Compound; Symmetry; System; expt.; Functional; Remark; Result
monoclinic AuAgSn3; C2; +2.4% [001]/[010] shear strain; -; PBE+D3(BJ); -; density of states within about 0.2 eV of the Fermi level 0.372 states/eV per atom
tetragonal TbTe2; P4/nmm; under biaxial strain of +1.5% in the (001) plane; -; DFT (PBEsol); -; net moment 1.95 μB per atom
rhombohedral InGa3O6; R3; -; (In0.25Ga0.75)2O3 (alloy): band gap 4.55 eV (PLD film); HSE06@PBE; -; theoretical band gap 4.06 eV
SnSi7Ge8; P-4m2; -; -; GFN1-xTB (tight binding); -; elastic Debye temperature 348.5 K
Zr2Se3S; -; two-dimensional (2D) nanosheet, +1.5% in-plane biaxial strain; -; DFT-LDA; -; mean electron mass 0.37 electron masses
hexagonal AlY6Li; P-6m2; -; -; DFT (PBE); -; "density of states within about 0.2 eV of the Fermi level 1.374 states/eV per atom; shear modulus (Hill average) 20.83 GPa; Young's modulus (Hill average) 53.20 GPa; elastic constant C11 67.70 GPa; elastic constant C12 32.30 GPa; elastic constant C13 22.20 GPa"
anatase-type tin dioxide; -; -; SnO2 (P42/mnm): electron mass 0.3 m_e (density-of-states); DFT (PBE); -; mean electron mass 0.22 electron masses
rhombohedral RuNiGe4; R-3m; -; -; DFT (PBEsol); -; density of states within about 0.2 eV of the Fermi level 0.473 states/eV per atom
hexagonal MgS (magnesium sulfide); P63mc; at a pressure of 4.5 GPa; -; HSE06@PBE; -; theoretical band gap 4.86 eV
trigonal TaZr2C2Si; P3m1; -; -; DFT (PBEsol); -; volume 14.0 Å³ per atom
InSbSe3; -; two-dimensional (2D) nanosheet; -; RPBE; doubtful; electron affinity 4.65 eV
cubic Mg3CuO4; Pm-3m; -; -; r2SCAN meta-GGA; -; "lattice constant a 4.192 Å; density 4.517 g/cm³; mean distance to the nearest neighbour 2.096 Å; shortest distance from Cu to its first shell of neighbours 2.096 Å; longest distance from Cu to its first shell of neighbours 2.096 Å"
orthorhombic NbIr; Pmma; -; -; DFT (PBEsol); -; "density of states within about 0.2 eV of the Fermi level 0.984 states/eV per atom; mean Fermi velocity 4.170 10⁵ m/s"
hcp silver; P63/mmc; -; -; DFT (PBEsol); doubtful; mean Fermi velocity 12.84 10⁵ m/s
orthorhombic Sn (tin); Pmmn; -; -; MS2; -; density of states within about 0.4 eV of the Fermi level 0.541 states/eV per atom
tetragonal AgO (silver(II) oxide); P42/mmc; under biaxial strain of +0.8% in the (001) plane; -; r2SCAN meta-GGA; without LO-TO splitting; top optical phonon 465 cm⁻¹
monoclinic WMoS4; Cm; -; WMoS4 (alloy, P63/mmc): smallest direct gap 1.85 eV (photoluminescence); GFN1-xTB (tight binding); -; theoretical smallest direct gap 1.728 eV
orthorhombic Sc3AlN4; Cmmm; under biaxial strain of +0.8% in the (001) plane; -; DFT (PBEsol); -; "energy relative to the unstrained cell 1.817 meV/atom; mean in-plane stress, positive in tension 3.740 GPa"
orthorhombic Ru3Co4Ni; Amm2; -; -; SevenNet-l3i5 (machine-learned potential); -; lowest optical phonon at the zone centre (negative if imaginary) 33.76 cm⁻¹
Mn2TiSnO6; R3; on the lattice of Mn2ZrSnO6; -; r2SCAN meta-GGA; -; theoretical band gap 1.34 eV
monoclinic HfZrS4; P2/m; under biaxial strain of -2% in the (100) plane; -; DFT (PBE); -; hole mass (harmonic mean over directions) 0.392 m_e
monoclinic MnV2O6 (manganese metavanadate); C2/m; -; formation enthalpy -477.9 kcal/mol (298 K, calorimetry); DFT-LDA; doubtful: it includes the strain energy of another functional's geometry; energy of formation -2.42 eV per atom
Sr2ZrTiO6; I4/m; +3.6% shear strain between [100] and [001]; -; DFT (PBEsol); -; mean electron mass 0.72 electron masses
Ruddlesden-Popper Ba2PbO4; I4/mmm; -; band gap 1.45 eV (powder, diffuse reflectance); r2SCAN meta-GGA; -; theoretical band gap 1.77 eV